First-principles data

| compound | space group | case | functional | remark | result | measured |
|---|---|---|---|---|---|---|
| TaNbV2O10 | Pm | - | LDA | - | cell volume per atom 12.6 Å3/atom | - |
| BaSrGa$_{4}$Te$_{8}$ | C2, no. 5 | -0.75% uniaxial strain along [001] | PBEsol | - | cell volume per atom 32.5 Å3/atom | - |
| Dy$_{3}$Ir$_{2}$Ni$_{3}$ | P6$_{3}$/mmc, no. 194 | - | PBE | - | cell volume per atom 17.6 Å3/atom | - |
| Rb$_{2}$GeSnIBr$_{5}$ | Pmmm, no. 47 | - | PBE | doubtful: it includes the strain energy of another functional's geometry | formation energy from the elements -1.16 eV per atom | - |
| Sr$_{3}$Zr$_{2}$SnO$_{9}$ | P4/mmm, no. 123 | - | SevenNet-l3i5 (machine-learned potential) | - | cell volume per atom 14.5 Å3/atom | - |
| Pb$_{2}$ZrSnO$_{6}$ | P4/mmm, no. 123 | - | revPBE | without LO-TO splitting | highest phonon wavenumber at q = 0 (without LO–TO splitting) 704 1/cm | - |
| GaAl$_{2}$As$_{3}$ | P3m1, no. 156 | - | HSE06@PBE | - | theoretical band gap E$_{g}$ 1.89 eV | - |
| HfO$_{2}$ (hafnium oxide) | P-3m1, no. 164 | - | PBE+D3(BJ) | - | theoretical band gap E$_{g}$ 4.48 eV | HfO2 (phase not stated): band gap 5.68 eV (approximate value) |
| BaPbHf$_{2}$O$_{6}$ | P4/mmm, no. 123 | - | PET-OMAD-S (machine-learned potential) | - | cell volume per atom 14.1 Å3/atom | - |
| MnRh3B2C2 | P-6m2 | +2.4% uniaxial strain along [0001] | LDA | - | average transverse strain -0.993 % | - |
| ScCu2InO4 | P2/m | - | PBE | doubtful | harmonic average of the effective mass of holes over crystal directions 4.152 mₑ | - |
| LuMn$_{4}$Al$_{8}$ | I4/mmm, no. 139 | at 4 GPa | PBEsol | - | cell volume per atom 13.8 Å3/atom | - |
| PtPdNi$_{2}$Ge$_{4}$ | Pm, no. 6 | +1% biaxial strain in the (001) plane | PBEsol | - | mean density of states in a window of roughly ±0.2 eV centred on E$_{F}$ 0.277 states/eV per atom; energy difference ΔE with respect to the unstrained lattice 1.862 meV/atom; ⟨σ$_{∥}$⟩ (tension positive) 2.139 GPa | - |
| TiW | Cmmm, no. 65 | -3% biaxial strain in the (001) plane, other dimensions held | PBEsol | - | average nearest-neighbor distance 2.664 Å; shortest W nearest-neighbour distance 2.664 Å; distance from tungsten to the furthest atom in its first coordination sphere 2.685 Å | - |
| BaTi3O6 | P4/mmm | - | r2SCAN+rVV10 | - | magnetic moment per atom 0.19 μB/atom | - |
| WMo | Cmmm, no. 65 | -3.6% biaxial strain in the (001) plane, other dimensions held | MACE-MPA-0 (machine-learned potential) | without LO-TO splitting | highest phonon wavenumber at q = 0 (without LO–TO splitting) 291 1/cm | - |
| TaNbRu2 | P4/mmm | +1.5% biaxial strain in the (001) plane | PBE | - | mean density of states in a window of roughly ±0.2 eV centred on E$_{F}$ 0.895 states/eV per atom | - |
| La$_{2}$CaMoO$_{6}$ | R-3, no. 148 | - | MACE-MPA-0 (machine-learned potential) | - | cell volume per atom 14.6 Å3/atom | - |
| Fe$_{2}$PtPd | I4/mmm, no. 139 | - | r2SCAN+rVV10 | - | magnetic moment per atom 1.78 μB/atom | - |
| Ge3HfO8 | Immm | - | PBE | - | harmonic average of the effective mass of holes over crystal directions 1.616 mₑ | - |
| PbFe$_{2}$TiO$_{6}$ | R3, no. 146 | - | MACE-MPA-0 (machine-learned potential) | without LO-TO splitting | highest phonon wavenumber at q = 0 (without LO–TO splitting) 623 1/cm | - |
| Ga$_{4}$Al$_{3}$P$_{3}$As$_{4}$ | R3m, no. 160 | - | PBE | - | formation energy from the elements -0.44 eV per atom | - |
| PtHg$_{4}$ | Im-3m, no. 229 | - | r2SCAN | - | formation energy from the elements -0.13 eV per atom | formation enthalpy -82 kJ/mol (quoted) |
| Sn$_{2}$GeSi | Pmm2, no. 25 | -1% biaxial strain in the (001) plane | r2SCAN | doubtful | mean density of states in a window of roughly ±0.2 eV centred on E$_{F}$ 0.030 states/eV per atom | - |
| Bi$_{2}$STe$_{2}$ | R3m, no. 160 | - | LDA | doubtful: it includes the strain energy of another functional's geometry | formation energy from the elements -0.26 eV per atom | - |
| AuScSTe | R3m | - | LDA | - | formation energy from the elements -0.74 eV per atom | - |
| Zn5In3 | P3m1 | - | PET-OMat-S (machine-learned potential) | doubtful: it relaxed to a cell whose proportions differ from the given one's by over 8% | formation energy from the elements 0.10 eV per atom | - |
| TlAlBi$_{2}$ | P4/mmm, no. 123 | - | PET-MAD-S 1.6 (machine-learned potential) | - | C$_{44}$ 14.00 GPa | - |
| Sr2RuNbO6 | P4/mmm | - | PBEsol | - | mean density of states in a window of roughly ±0.2 eV centred on E$_{F}$ 0.270 states/eV per atom; largest local magnetic moment (spin contribution) 0.809 μ_B | - |
| LiGaO2 | P4/mmm | -1.6% uniaxial strain along [001] | HSE06@PBE | - | theoretical band gap E$_{g}$ 3.52 eV | unstrained LiGaO2 (Pna21): band gap 5.2 eV |
| MnCl$_{2}$ (manganese(II) chloride) | - | 2D slab | HSE06 | not the ground state | conduction band minimum below the vacuum level 3.11 eV | - |
| InSc2N3 | P3m1 | on the lattice of InGa2N3 | PBE | - | theoretical direct gap E$_{g}$,dir 2.208 eV | - |